Simulation summary

1. InLiP₂Y (Pmmm, no. 47): DFT (PBEsol) computed bandgap 0.00 eV
2. O₆PbSbTa (F4̄3m, no. 216): DFT (PBE) computed bandgap 2.66 eV
3. ScAlN2 (P4/mmm), +1% biaxial strain in the (001) plane: GW (G₀W₀@PBE) computed bandgap 1.79 eV
4. AsS₃Tl₃ (R3m, no. 160), biaxially strained by -1% in the (112̄0) plane: HSE06@PBE computed bandgap 1.20 eV
5. HfN₃VZr (Imm2, no. 44), biaxially strained by +2% in the (001) plane: TPSS computed bandgap 0.00 eV
6. hexagonal AlO₃Y (P6₃/mmc, no. 194): mBJ computed bandgap 5.58 eV
7. BiSeBr (Pnma), on the lattice of BiSeI: HSE06@PBE computed bandgap 2.05 eV [measured: unstrained BiSeBr (Pnma): optical gap = 1.54 eV (light polarised E perpendicular to c)]
8. Sc2YN3 (P-3m1): LAK computed bandgap 0.56 eV
9. F₄FeLi (I4₁/amd, no. 141), pressure: 7.5 GPa: r2SCANh (remark: not the ground state) computed bandgap 3.51 eV
10. Bi₂Te₆W (R3̄, no. 148), pressure: 1.5 GPa: LAK computed bandgap 0.00 eV
11. tetragonal Bi₄O₁₂Ti₃, I4/mmm before relaxation: HSE06 hybrid DFT computed bandgap 2.67 eV [measured: Bi4O12Ti3 (phase not stated): band gap = 3.1 eV]
12. Ge₅N₈Si (Pm, no. 6), +1.5% axial strain along [001] at fixed cross-section: DFT (PBEsol) computed bandgap 2.28 eV
13. PbSiO3 (Pm-3m), -1.6% biaxial strain in the (111) plane: HSE06@PBE computed bandgap 2.70 eV
14. BaSrTiSnO6 (P4mm): DFT (PBEsol) computed bandgap 1.87 eV
15. InGa3Se4 (P3m1), +2.4% uniaxial strain along [11-20]: HSE06+D3(BJ) computed bandgap 1.16 eV
16. Al₂GaSb₃ (P3m1, no. 156): GW (G₀W₀@PBE) computed bandgap 1.01 eV
17. BiGeMgP (R3m, no. 160), +1.6% uniaxial deformation along [11̄00]: DFT (PBE) computed bandgap 0.00 eV
18. Si₄Ta₃Zr (Pmm2, no. 25): r2SCAN+rVV10 computed bandgap 0.00 eV
19. BaSi6N8 (Imm2), -1% biaxial strain in the (100) plane: HSE06@PBE computed bandgap 4.62 eV
20. NbP₂Ta (Pmm2, no. 25), -1% uniaxial deformation along [100]: DFT-LDA computed bandgap 0.00 eV
21. Li2SeO (P63mc), on the lattice of Li2SO: DFT-LDA computed bandgap 0.00 eV
22. 2H-AlCuO₂: r2SCANh computed bandgap 3.01 eV
23. BN (P6̄m2, no. 187), pressure: 0.5 GPa: rev-vdW-DF2 computed bandgap 4.29 eV [measured: BN (P-6m2) at ambient pressure: optical gap = 6.04 eV (deep-UV cryogenic micro-photoluminescence of the exciton)]
24. MoSSe (P6̄m2, no. 187), biaxially strained by +3% in the (0001) plane: HSE06@PBE computed bandgap 0.64 eV [measured: MoSSe (Janus 1H monolayer, P3m1): optical gap = 1.75 eV (monolayer, 77 K, photoluminescence)]